Simulation summary

At the r2SCAN+U+rVV10 level, NaNi2AlO6 (space group #63) shows a theoretical energy gap of 2.08 eV. According to r2SCANh, K2CuGaS3 (space group #12) has a theoretical energy gap of 3.41 eV. According to HSE06, LiCuSiS3 (space group Cc) has a theoretical energy gap of 3.01 eV. At the HSE06 level, Cu(BF4)F2 (space group C2/m) shows a theoretical energy gap of 2.75 eV. According to HSE06, Mg3Te2I2 (space group #166) has a theoretical energy gap of 1.85 eV. At the r2SCANh level, MgHf22MoO24N16 (space group #25) shows a theoretical energy gap of 2.51 eV. At the r2SCAN level, Cs2InCrF6 (space group Fm-3m) shows a theoretical energy gap of 3.55 eV. At the HSE06 level, perovskite BiRhO3 shows a theoretical energy gap of 1.77 eV. In the lab, it shows a band gap of 1.3 eV (powder, diffuse reflectance). At the PBEsol level, CuAu5As (space group #123) shows a theoretical energy gap of 0.00 eV. At the r2SCAN level, Sc6B8NF (space group R3m) shows a theoretical energy gap of 0.00 eV. According to HSE06, KLi2AgP2O7 (space group #4) has a theoretical energy gap of 4.99 eV. At the HSE06 level, RbBa2PCl2 (space group #194) shows a theoretical energy gap of 2.10 eV. According to r2SCANh, Li12Ge2S5 (space group #166) has a theoretical energy gap of 1.30 eV. At the HSE06 level, cubic La2O3 (space group #206) shows a theoretical energy gap of 4.94 eV. In the lab, La2O3 (C-form, Ia-3) shows an optical gap of 5.6 eV (film, onset of strong absorption, UV absorption edge). According to r2SCAN, ZnV3O6 (space group #146) has a theoretical energy gap of 0.00 eV. According to HSE06, Zn2InNbN4 (space group #121) has a theoretical energy gap of 3.04 eV. According to HSE06+D3, CdZnO(OH)F (space group R-3m) has a theoretical energy gap of 3.08 eV. At the r2SCAN level, Pb5Ta4O15 (space group P-3c1) shows a theoretical energy gap of 3.25 eV. According to r2SCANh, Sr3Bi3O7 (space group #11) has a theoretical energy gap of 1.85 eV. According to HSE06, (SF6)(F2) (space group #15) has a theoretical energy gap of 6.24 eV. At the G0W0 with spin-orbit coupling level, Zr2VW2ReO16 (space group #2) shows a theoretical energy gap of 4.14 eV. At the HSEsol level, KLiS (space group #129) shows a theoretical energy gap of 4.19 eV. At the r2SCANh level, Mg3Zn12SnSe16 (space group #217) shows a theoretical energy gap of 1.27 eV. According to r2SCAN, C15 TaCo2 (space group Fd-3m) has a theoretical energy gap of 0.00 eV.